Computed values

compound; symmetry; case; lab value; method; mean atomic volume [Å^3/atom]
Li2AgSb; Cmcm; (001) biaxial strain, ε = +0.8%; unstrained Li2AgSb (F-43m): volume = 17.83 Å³/atom (diffraction); DFT-PBE; 21